Simulation summary

Fe [I4/mmm], under uniaxial strain of +0.8% in the [100] direction | DFT (PBE) | lattice constant c: 3.668 Å | density ρ: 8.580 g/cm³ | ⟨d_NN⟩: 2.418 Å | d_min(Fe–first shell): 2.418 Å | distance from iron to the furthest atom in its first coordination sphere: 2.512 Å | mean transverse strain ε_trans: -0.129 % [lab value: unstrained Fe (cubic): density 7.86 g/cm³ (293 K)]
ThPt2Si2 [I4/mmm], (100) plane strained biaxially by -2.4% | DFT (r2SCAN) | lattice constant c: 9.668 Å | density ρ: 12.85 g/cm³ | ⟨d_NN⟩: 2.543 Å | d_min(Th–first shell): 3.153 Å | distance from thorium to the furthest atom in its first coordination sphere: 3.289 Å | (100) out-of-plane strain: 2.476 %
ZrTaC2 [R-3m] | DFT (PBEsol) (remark: doubtful) | lattice constant c: 15.80 Å
SbBAs2 [P3m1] | rev-vdW-DF2 (remark: doubtful) | lattice constant c: 25.21 Å
ordered In0.5Ga0.5As0.5Sb0.5 [R3m], (10-10) plane strained biaxially by +2% | DFT (PBEsol) | lattice constant c: 21.77 Å | density ρ: 5.419 g/cm³ | ⟨d_NN⟩: 2.619 Å | d_min(Ga–first shell): 2.569 Å | distance from gallium to the furthest atom in its first coordination sphere: 2.681 Å | (10-10) out-of-plane strain: -1.713 %
InAl5Sb6 [P31m], (10-10) plane strained biaxially by +2.4% | DFT (PBE) | lattice constant c: 7.482 Å | density ρ: 4.208 g/cm³ | ⟨d_NN⟩: 2.727 Å | d_min(Al–first shell): 2.697 Å | distance from aluminum to the furthest atom in its first coordination sphere: 2.763 Å | (10-10) out-of-plane strain: -1.313 %
ordered Hf0.5Zr0.5SiO4 [I-4m2], under uniaxial strain of +1.2% in the [100] direction | DFT (PBE) | lattice constant c: 5.997 Å | density ρ: 5.622 g/cm³ | ⟨d_NN⟩: 1.724 Å | d_min(Zr–first shell): 2.145 Å | distance from zirconium to the furthest atom in its first coordination sphere: 2.286 Å | mean transverse strain ε_trans: -0.199 %
Mo4S3Se3Te2 [P3m1] | rev-vdW-DF2 (remark: doubtful) | lattice constant c: 26.11 Å
Rb4Au7Sn2 [R-3m], +0.75% biaxial strain in the (11-20) plane | DFT (PBE) | lattice constant c: 29.76 Å | density ρ: 7.827 g/cm³ | ⟨d_NN⟩: 2.980 Å | d_min(Au–first shell): 2.656 Å | distance from gold to the furthest atom in its first coordination sphere: 2.818 Å | (11-20) out-of-plane strain: -0.840 % [lab value: unstrained Rb4Au7Sn2 (R-3m): a = 6.801, c = 29.09 Å (diffraction)]
ordered Hf0.8Zr0.2N [R-3m], (010) plane strained biaxially by +2% | DFT (PBEsol) | lattice constant c: 39.80 Å | density ρ: 12.40 g/cm³ | ⟨d_NN⟩: 2.248 Å | d_min(Hf–first shell): 2.224 Å | distance from hafnium to the furthest atom in its first coordination sphere: 2.299 Å | (010) out-of-plane strain: -1.342 %
BeAg4O6 [R-3m] | DFT (PBE) (remark: doubtful) | lattice constant c: 12.38 Å
Ag2PbGeSe4 [I-4], under uniaxial strain of +1% in the [110] direction | DFT (PBE) | lattice constant c: 12.54 Å | density ρ: 5.658 g/cm³ | ⟨d_NN⟩: 2.558 Å | d_min(Ag–first shell): 2.672 Å | distance from silver to the furthest atom in its first coordination sphere: 2.744 Å | mean transverse strain ε_trans: -0.368 %
ordered Cd0.5Zn0.5Se0.5Te0.5 [R3m], (10-10) plane strained biaxially by -2.4% | DFT-LDA | lattice constant c: 20.54 Å | density ρ: 6.046 g/cm³ | ⟨d_NN⟩: 2.525 Å | d_min(Zn–first shell): 2.492 Å | distance from zinc to the furthest atom in its first coordination sphere: 2.560 Å | (10-10) out-of-plane strain: 2.578 %
hexagonal BN, under uniaxial strain of +1% in the [11-20] direction | rev-vdW-DF2 | lattice constant c: 6.588 Å | density ρ: 2.272 g/cm³ | ⟨d_NN⟩: 1.450 Å | d_min(N–first shell): 1.450 Å | distance from nitrogen to the furthest atom in its first coordination sphere: 1.458 Å | mean transverse strain ε_trans: -0.086 % [lab value: unstrained BN (hexagonal (h-BN), P63/mmc): a = 2.504, c = 6.666 Å; unstrained BN (hexagonal, P63/mmc): density 2.27 g/cm³ (theoretical density)]
ordered Cd0.75Zn0.25S0.75Se0.25 [R3m], (10-10) plane strained biaxially by +2.4% | DFT (PBEsol) | lattice constant c: 10.28 Å | density ρ: 4.886 g/cm³ | ⟨d_NN⟩: 2.442 Å | d_min(Se–first shell): 2.483 Å | distance from selenium to the furthest atom in its first coordination sphere: 2.625 Å | (10-10) out-of-plane strain: -2.493 %
W3MoSe8 [P-6m2], +3% uniaxial strain along [11-20] | rev-vdW-DF2 | lattice constant c: 26.01 Å | density ρ: 8.450 g/cm³ | ⟨d_NN⟩: 2.537 Å | d_min(W–first shell): 2.538 Å | distance from tungsten to the furthest atom in its first coordination sphere: 2.561 Å | mean transverse strain ε_trans: -0.594 %
LiCdPO4 [I-4], -0.8% biaxial strain in the (110) plane | DFT (PBE) | lattice constant c: 7.546 Å | density ρ: 3.721 g/cm³ | ⟨d_NN⟩: 1.715 Å | d_min(Cd–first shell): 2.224 Å | distance from cadmium to the furthest atom in its first coordination sphere: 2.226 Å | (110) out-of-plane strain: 0.841 %
YLuAl2O6 [P-3m1], (10-10) plane strained biaxially by -1% | DFT (r2SCAN) | lattice constant c: 11.32 Å | density ρ: 6.011 g/cm³ | ⟨d_NN⟩: 1.915 Å | d_min(Lu–first shell): 2.214 Å | distance from lutetium to the furthest atom in its first coordination sphere: 2.226 Å | (10-10) out-of-plane strain: 1.044 %
Ge3C [P-4m2], under uniaxial strain of +2% in the [100] direction | DFT (PBE) | lattice constant c: 5.274 Å | density ρ: 5.377 g/cm³ | ⟨d_NN⟩: 2.196 Å | d_min(C–first shell): 2.117 Å | distance from carbon to the furthest atom in its first coordination sphere: 2.145 Å | mean transverse strain ε_trans: -0.503 %
SnO [Pmn2_1] | rev-vdW-DF2 (remark: doubtful) | lattice constant c: 3.860 Å
Zn2CdPbO4 [P4mm] | rev-vdW-DF2 (remark: doubtful) | lattice constant c: 7.616 Å
TaMoS4 [P-3m1], -1.6% biaxial strain in the (10-10) plane | PBE+D3(BJ) | lattice constant c: 23.63 Å | density ρ: 6.381 g/cm³ | ⟨d_NN⟩: 2.422 Å | d_min(Mo–first shell): 2.404 Å | distance from molybdenum to the furthest atom in its first coordination sphere: 2.420 Å | (10-10) out-of-plane strain: 0.549 %
alpha-Zr, (10-10) plane strained biaxially by -1.5% | DFT (PBE) | lattice constant c: 5.096 Å | density ρ: 6.608 g/cm³ | ⟨d_NN⟩: 3.132 Å | d_min(Zr–first shell): 3.132 Å | distance from zirconium to the furthest atom in its first coordination sphere: 3.248 Å | (10-10) out-of-plane strain: 1.554 % [lab value: unstrained Zr (P63/mmc): density 6490 kg/m³ (343 K); unstrained Zr (α, hcp, P63/mmc): a = 3.23, c = 5.15 Å (phase stable below 840 C)]
AlB2-type YB2 [P6/mmm], under uniaxial strain of -1% in the [11-20] direction | DFT (PBEsol) | lattice constant c: 3.830 Å | density ρ: 5.211 g/cm³ | ⟨d_NN⟩: 2.143 Å | d_min(Y–first shell): 2.682 Å | distance from yttrium to the furthest atom in its first coordination sphere: 2.690 Å | mean transverse strain ε_trans: 0.149 % [lab value: unstrained YB2 (AlB2 type, P6/mmm): c = 3.838 Å, density 5.05 g/cm³ (calculated from the unit cell)]
HfSi2N4 [R3m], (11-20) plane strained biaxially by -1% | DFT (PBEsol) | lattice constant c: 14.63 Å | density ρ: 6.930 g/cm³ | ⟨d_NN⟩: 1.860 Å | d_min(Hf–first shell): 1.973 Å | distance from hafnium to the furthest atom in its first coordination sphere: 2.119 Å | (11-20) out-of-plane strain: 0.898 %
Si2CGe [R3m] | DFT (PBE) (remark: doubtful) | lattice constant c: 17.91 Å
MnHg2S3 [I-4m2], +1% biaxial strain in the (100) plane | DFT (PBEsol) | lattice constant c: 17.36 Å | density ρ: 6.511 g/cm³ | ⟨d_NN⟩: 2.449 Å | d_min(Mn–first shell): 2.357 Å | distance from manganese to the furthest atom in its first coordination sphere: 2.361 Å | (100) out-of-plane strain: -1.107 %
Sr2RuNbO6 [I4/m], under uniaxial strain of -1% in the [110] direction | DFT (PBEsol) | lattice constant c: 7.972 Å | density ρ: 6.287 g/cm³ | ⟨d_NN⟩: 2.102 Å | d_min(Sr–first shell): 2.624 Å | distance from strontium to the furthest atom in its first coordination sphere: 2.990 Å | mean transverse strain ε_trans: 0.214 %
ordered Sn0.25Si0.25Ge0.5 [R3m], (10-10) plane strained biaxially by +2% | DFT (PBEsol) | lattice constant c: 20.67 Å | density ρ: 4.753 g/cm³ | ⟨d_NN⟩: 2.482 Å | d_min(Ge–first shell): 2.425 Å | distance from germanium to the furthest atom in its first coordination sphere: 2.686 Å | (10-10) out-of-plane strain: -1.286 %
KLaTi2O6 [P4/mmm], under uniaxial strain of +3% in the [100] direction | DFT-LDA | lattice constant c: 7.687 Å | density ρ: 5.256 g/cm³ | ⟨d_NN⟩: 2.080 Å | d_min(K–first shell): 2.757 Å | distance from potassium to the furthest atom in its first coordination sphere: 2.876 Å | mean transverse strain ε_trans: -0.650 %
Sc3Ga2N5 [I4/mmm], +2% biaxial strain in the (100) plane | DFT (PBEsol) | lattice constant c: 21.90 Å | density ρ: 5.252 g/cm³ | ⟨d_NN⟩: 2.123 Å | d_min(Ga–first shell): 2.019 Å | distance from gallium to the furthest atom in its first coordination sphere: 2.231 Å | (100) out-of-plane strain: -0.974 %
Co2AuCu3Sn6 [P312], +3.6% uniaxial strain along [11-20] | DFT (PBEsol) | lattice constant c: 5.102 Å | density ρ: 9.124 g/cm³ | ⟨d_NN⟩: 2.562 Å | d_min(Co–first shell): 2.551 Å | distance from cobalt to the furthest atom in its first coordination sphere: 2.660 Å | mean transverse strain ε_trans: -1.216 %